| Crystal | Symmetry | Functional | Remark | Volume [Å³ per atom] | measured |
|---|---|---|---|---|---|
| L10 NiPt | P4/mmm | PBE | - | 13.4 | - |
| CoF4Li | P21/c, No. 14 | MACE-MPA-0 (machine-learned potential) | not the ground state | 11.7 | volume 10.65 Å³/atom (diffraction) |
| Cl6Cs2GaLi | P4/mmm, No. 123 | PBEsol | - | 26.0 | - |
| ordered GaP0.5Sb0.5 | P3m1, No. 156 | MACE-MPA-0 (machine-learned potential) | - | 25.5 | - |
| Bi4IKO6 | P6/mmm, No. 191 | r²SCAN | - | 25.8 | - |
| Th3Sc | Pm-3m | r²SCAN+rVV10 | - | 30.4 | - |
| ScIn2GaO6 | P-6m2 | SevenNet-l3i5 (machine-learned potential) | - | 12.6 | - |
| zinc-blende gallium bismuthide | - | CHGNet 0.3.0 (machine-learned potential) | - | 33.2 | - |